Simulation summary

## Ti2Ni2GeSi3 [Pm], +2% biaxial strain in the (001) plane
PET-OMat-S (machine-learned potential) results
average volume per atom: 14.4 Å3/atom

## HgSb [Pbca]
PBE results
average volume per atom: 30.5 Å3/atom

## InSc4N5 [R3m]
PBE results
average volume per atom: 14.9 Å3/atom

## strontium aluminum iron oxide Sr2AlFeO6 [P4/mmm]
PET-OMat-S (machine-learned potential) results
average volume per atom: 11.5 Å3/atom

## distrontium copper trioxide [Immm]
PBEsol results
average volume per atom: 14.2 Å3/atom
lab value: volume 14.54 Å³/atom (diffraction)

## ZnTe [F-43m]
PBE results
average volume per atom: 29.3 Å3/atom
lab value: volume 28.08 Å³/atom (diffraction)

## Ni2GeSi [P2_1/m]
PBEsol results
average volume per atom: 12.4 Å3/atom

## Zr2SiGeO8 [Pmmm], -1.5% biaxial strain in the (010) plane
rigid-ion Morse (force field) results
average volume per atom: 10.7 Å3/atom